Calculations on tetragonal ordered Mg₀.₅Zn₀.₅O (space group P4/mmm) ((001) biaxial strain, ε_∥ = +3%, ε_⊥ = 0) with WC yield a strain-induced change in total energy of 17.98 meV per atom and a mean in-plane normal stress in the tension-positive convention of 9.504 GPa.

In the lab, RbBiS2 (R-3m) shows a band gap of 1.36 eV (300 K, thermal gap). With HSE06@PBE, we obtain for RbBiS2 (space group R-3m) a theoretical band gap of 1.97 eV.

With DFT (PBEsol), we obtain for rhombohedral TiBi₂PbO₆ (space group R3) a cell length a of 5.876 Å, a lattice parameter c of 14.94 Å, a ρ_calc of 8.575 g/cm³, a nearest-neighbor distance averaged over all atoms of 2.093 Å, a shortest O–neighbor distance in the first coordination shell of 1.890 Å and a largest O–ligand distance in the first coordination shell of 2.690 Å.

With LAK, we obtain for ScAs (space group Fm-3m) (on the lattice of ScP) a density of states within about 0.2 eV of the Fermi energy of 0.104 states/eV per atom.

Measurements on Ag (Fm-3m) find a volume of 17.06 Å³/atom (diffraction). Calculations on Ag (space group Fm-3m) with DFT-LDA yield a volume of 16.1 Å3/atom.

With DFT (PBEsol), we obtain for TiNbSi2 (space group Immm) a cell length a of 3.537 Å, a cell length b of 4.479 Å, a lattice parameter c of 7.504 Å, a ρ_calc of 5.502 g/cm³ and a nearest-neighbor distance averaged over all atoms of 2.566 Å.

Calculations on orthorhombic ReW₂NbS₈ (space group Pmm2) (-2.4% equibiaxial strain in (010)) with r2SCAN+D3(BJ) (remark: doubtful) yield a strain-induced change in total energy of 18.30 meV per atom.

With r2SCAN meta-GGA, we obtain for trigonal Ga₂BaH₂ (space group P3̄m1) (+3% [0001] uniaxial strain) (remark: doubtful; without LO-TO splitting) a highest phonon wavenumber at q = 0 (without LO–TO splitting) of 1467 cm^-1.

With r2SCAN meta-GGA, we obtain for rhombohedral PbGe₄Se₃Te₂ (space group R3m) a theoretical band gap of 0.61 eV.

Calculations on TiNbO4 (space group Pmn21) with r2SCAN meta-GGA yield a volume of 11.1 Å3/atom.

Calculations on hexagonal Ni₃Co (space group P6₃/mmc) with PET-OMat-S (machine-learned potential) yield a volume of 10.8 Å3/atom.

Calculations on monoclinic BiSbTe₃ (space group P2₁/m) with MACE-MPA-0+D3(BJ) (machine-learned potential) yield a volume of 32.8 Å3/atom.